Simulation summary

crystal	symmetry	system	method	remark	result	observed
AlTaO4 (aluminum tantalate)	Cmc21	[001], [010] shear strain component = +6.75%	HSE03	-	calculated band gap 4.66 eV	-
body-centered cubic niobium	-	-	revPBE	-	volume 18.5 Å³ per atom	volume 18.07 Å³/atom (diffraction)
Nb2CN	Imm2	+3% biaxial strain in the (010) plane, other dimensions held	PBE	-	calculated band gap 0.00 eV	-
LaBiAl2O6	P4/nbm	-	r2SCAN	-	hole mass (harmonic mean over directions) 1.055 m_e; energy relative to the I-42m order 4.066 meV/atom	-
TiNbFe4	F-43m	-	PBE	-	net moment 0.87 μB per atom	-
Ga5AlP5As	Cm	at 1.5 GPa	LDA	-	longest distance from As to its first shell of neighbours 2.421 Å; change in volume -1.770 %	-
TiMo3S5Te3	P3m1	-	PBE	doubtful: it includes the strain energy of another functional's geometry	energy of formation -0.65 eV per atom	-
Sr2MnCoO6	P4/mmm	uniaxially strained by -3% along [110]	PBEsol	-	volume 10.7 Å³ per atom	-
hcp Ir	P63/mmc	+2% biaxial strain in the (0001) plane, other dimensions held	PET-MAD-S 1.6 (machine-learned potential)	-	lowest optical phonon at the zone centre (negative if imaginary) 101.4 cm⁻¹	-
MgO	Fm-3m	-	PBEsol	-	calculated smallest direct gap 4.612 eV	band gap 7.7 eV (approximate)
α-silicon nitride	-	-	PET-OMat-S (machine-learned potential)	-	lowest optical phonon at the zone centre (negative if imaginary) 130.8 cm⁻¹	-
MgAl3B8	Fmmm	-	LDA	doubtful: it includes the strain energy of another functional's geometry	energy relative to the Pmmm order 3.667 meV/atom	-
VSnSe2S2	P3m1	-	LDA	-	density of states within about 0.2 eV of the Fermi level 0.411 states/eV per atom; spin polarisation near the Fermi level 76.64 %; largest spin moment on one atom 1.090 μB	-
Y4Te3	R-3m	-	r²SCAN+rVV10	-	volume 30.3 Å³ per atom	-
BeTeO4	I-4	-	PBEsol	-	static permittivity 5.6	-
ordered Ta0.25Nb0.75P	Pmm2	-	PBE	-	energy of formation -1.01 eV per atom	-
Cd2ZnS2Se	Cm	-	Stillinger-Weber (force field)	-	volume 24.0 Å³ per atom	-
MnSnCl6	R3	(0001) in-plane biaxial strain of +1%	LDA	-	largest spin moment on one atom 4.713 μB	-
Al3SbAs2	I-4m2	-	PBE+D3(BJ)	-	elastic constant C13 49.74 GPa; elastic constant C33 96.52 GPa; elastic constant C44 46.01 GPa; Poisson's ratio (Hill average) 0.270; Vickers hardness (empirical estimate) 5.392 GPa; longitudinal speed of sound in a polycrystal 5.366 km/s	-
AsSe (arsenic monoselenide)	P-3m1	-	PBEsol+D3	-	volume 22.0 Å³ per atom	AsSe (P21/c): volume 26.61 Å³/atom (diffraction)
cubic cesium hexafluoroaluminate	-	uniaxially strained by -1% along [110]	PBEsol	-	volume 19.6 Å³ per atom	unstrained Cs3AlF6 (Fm-3m): volume 20.26 Å³/atom (diffraction)
Al2CS	R3m	-1% biaxial strain in the (0001) plane	HSE06@PBE	-	calculated smallest direct gap 2.737 eV	-
WSSe	P-6m2	ordered P-6m2 structure with 5% unlike-atom pairs	PET-OMAD-S+D3(BJ) (machine-learned potential)	-	energy relative to the P-6m2 order with 30% unlike pairs 1.441 meV/atom	-
PdPtAu2	P-6m2	-	LDA	-	energy of formation 0.01 eV per atom	-
MnP-type ZrTe	Pnma	+1% uniaxial strain along [100]	PET-MAD-S 1.6 (machine-learned potential)	-	volume 24.9 Å³ per atom	unstrained ZrTe (Pnma): volume 24.20 Å³/atom (293 K, diffraction)
SrYbMg4Sb4	P2/m	-	PBEsol	-	bulk modulus 42 GPa	-
ThRh2	P63/mmc	at 3 GPa	r2SCAN	-	change in volume -1.841 %	-
PtAgCu2	R-3m	-	EAM (force field)	without LO-TO splitting	top optical phonon 224 cm⁻¹	-
trigonal tellurium	-	uniaxially strained by +1.5% along [11-20], zero transverse strain	LDA	doubtful: the gap is so narrow that the bands may be crossed or inverted	calculated smallest direct gap 0.026 eV	unstrained Te (hexagonal, P3121): band gap 0.34 eV
Na2Te (sodium telluride)	Fm-3m	uniaxially strained by +0.8% along [111]	SCAN	doubtful: the cell may not be fully relaxed	energy relative to the unstrained cell 0.187 meV/atom; uniaxial stress, positive in tension 0.500 GPa	-
ordered In0.75Ga0.25Te0.75Se0.25	Immm	uniaxially strained by +0.8% along [100]	PET-OMAD-S (machine-learned potential)	-	volume 27.0 Å³ per atom	-
rock-salt SrTe	Fm-3m	-1.2% uniaxial strain along [001]	PBE	-	energy relative to the unstrained cell 1.359 meV/atom; uniaxial stress, positive in tension -0.937 GPa	-